GGA-PBE run on RuCuAl (space group I4mm, No. 107) finished: DOS within ~0.2 eV of EF = 0.998 states/eV per atom, Fermi-surface average of vF = 2.882 10⁵ m/s
AM05 run on Cd₂LaTaN₄ (space group I4̄m2, No. 119) finished: DOS within ~0.2 eV of EF = 0.066 states/eV per atom
GGA-PBEsol run on BaInBi (space group I4₁md, No. 109) finished: DOS within ~0.2 eV of EF = 0.516 states/eV per atom
r²SCAN run on CoNiB₂ (space group Amm2, No. 38) finished: DOS within ~0.2 eV of EF = 0.481 states/eV per atom, Fermi-surface average of vF = 3.606 10⁵ m/s
optB88-vdW run on TaTi₃Si₂Ge₂ (space group Pmmm, No. 47), uniaxially strained by +4.5% along [010] finished: DOS within ~0.2 eV of EF = 0.582 states/eV per atom
BLYP run on Mn2SeTe (space group P-6m2), -0.5% biaxial strain in the (11-20) plane (remark: doubtful) finished: DOS within ~0.2 eV of EF = 0.118 states/eV per atom
GGA-PBE run on Ni₃Sb (space group P6₃/mmc, No. 194) finished: DOS within ~0.2 eV of EF = 0.829 states/eV per atom, ΔE (vs. Pmmn phase) = 13.94 meV per atom
GGA-PBEsol run on FeCoNiSi6 (space group Imm2) finished: DOS within ~0.2 eV of EF = 0.394 states/eV per atom
r²SCAN run on LuYZrTa (space group Pmm2, No. 25), (001)-plane biaxial strain: -1.5% finished: DOS within ~0.2 eV of EF = 1.043 states/eV per atom, Fermi-surface average of vF = 2.582 10⁵ m/s, strain-induced change in total energy = 5.553 meV per atom, mean biaxial stress (tension positive) = -2.106 GPa
vdW-DF-C09 run on SrReO₃ (space group P6₃mc, No. 186) finished: DOS within ~0.2 eV of EF = 0.437 states/eV per atom
GGA-PBEsol run on ordered Ta₁.₅Nb₁.₅Pb (space group R32, No. 155), (0001)-plane biaxial strain: +2.4% finished: DOS within ~0.2 eV of EF = 0.953 states/eV per atom
r²SCAN run on ordered In₀.₇₅Ga₀.₂₅Se (space group Cmmm, No. 65), +3% uniaxial deformation along [001], cell otherwise fixed finished: DOS within ~0.2 eV of EF = 0.353 states/eV per atom, stress along the uniaxial loading direction (positive for tension) = 2.151 GPa
GGA-PBE run on LiIn₃ (space group Pm3̄m, No. 221) (remark: doubtful) finished: DOS within ~0.2 eV of EF = 0.414 states/eV per atom, Fermi-surface average of vF = 11.20 10⁵ m/s
revPBE run on TaMoCo₆ (space group P6̄m2, No. 187), -2.25% (0001) biaxial strain, out-of-plane dimension fixed finished: DOS within ~0.2 eV of EF = 0.940 states/eV per atom
r²SCAN run on LuNi₅ (space group P6/mmm, No. 191), (112̄0)-plane biaxial strain: +2.4% finished: DOS within ~0.2 eV of EF = 0.759 states/eV per atom, spin polarization near EF = -52.86 %, maximum spin magnetic moment on a single atom = 0.457 Bohr magnetons
rSCAN run on Pd₂Ge (space group P6₃/mmc, No. 194) finished: DOS within ~0.2 eV of EF = 0.468 states/eV per atom
GGA-PBEsol run on Ru₂CoNi (space group P2/m, No. 10) finished: DOS within ~0.2 eV of EF = 1.595 states/eV per atom, Fermi-surface average of vF = 2.321 10⁵ m/s, spin polarization near EF = -21.19 %, maximum spin magnetic moment on a single atom = 1.644 Bohr magnetons
TPSS run on YH₂ (space group Fm3̄m, No. 225), at the lattice parameters of LaH₂ finished: DOS within ~0.2 eV of EF = 0.278 states/eV per atom, Fermi-surface average of vF = 5.671 10⁵ m/s
GGA-PBEsol run on ordered InTe₀.₅S₀.₅ (space group R3̄m, No. 166) finished: DOS within ~0.2 eV of EF = 0.469 states/eV per atom, Fermi-surface average of vF = 7.537 10⁵ m/s
SCAN run on B2 NiAl (space group Pm3̄m, No. 221), at p = 2.5 GPa finished: DOS within ~0.2 eV of EF = 0.394 states/eV per atom, Fermi-surface average of vF = 7.594 10⁵ m/s
vdW-DF-cx run on Mn₂NiAuSb₂ (space group R3m, No. 160) finished: DOS within ~0.2 eV of EF = 0.232 states/eV per atom, spin polarization near EF = 55.21 %, maximum spin magnetic moment on a single atom = 4.147 Bohr magnetons
DFT-LDA run on NiPS3 (space group C2/m), +1.2% uniaxial strain along [010] (remark: not the ground state) finished: DOS within ~0.2 eV of EF = 0.628 states/eV per atom, maximum spin magnetic moment on a single atom = 0.000 Bohr magnetons [measured: unstrained NiPS3 (monoclinic layered honeycomb, C2/m): ordered moment 1.05 μB (for Ni, quoted from earlier experiment)]
PBE+D3(BJ) run on GaAlNAs (space group Pmm2, No. 25) finished: DOS within ~0.2 eV of EF = 0.147 states/eV per atom
GGA-PBE run on TlIn3SbBi3 (space group Amm2), -1.5% biaxial strain in the (001) plane (remark: doubtful) finished: DOS within ~0.2 eV of EF = 0.301 states/eV per atom